Computed values

1. sodium trititanate [P21/m]: B3LYP (remark: the highest polar mode's) TO phonon at Γ 914 cm⁻¹
2. rhenium tetraboride [P63/mmc]: revPBE bulk modulus 302 GPa
3. B1 barium monoxide: r2SCAN (remark: without LO-TO splitting) top optical phonon 103 cm⁻¹ [lab value: highest zone-centre phonon 146 cm⁻¹ (infrared TO mode)]
4. phosphorus pentaselenide [P21/c]: r2SCANh calculated least direct gap 2.19 eV
5. orthorhombic barium iodide [Pnma]: HSE06 calculated band gap 4.4 eV
6. orthorhombic lead dichloride: vdW-DF2 volume 29 Å³ per atom [lab value: volume 25.91 Å³/atom (diffraction)]
7. bismuth zinc oxyborate [Pba2]: B3LYP lattice constant a 10.965 Å, lattice constant b 11.179 Å, lattice constant c 4.947 Å [lab value: a = 10.823, b = 11.016, c = 4.884 Å (293 K, diffraction, on the paper's own axes)]
8. Ca12Al14O33 [I-4]: r2SCAN0 lattice constant a 11.947 Å, lattice constant c 11.850 Å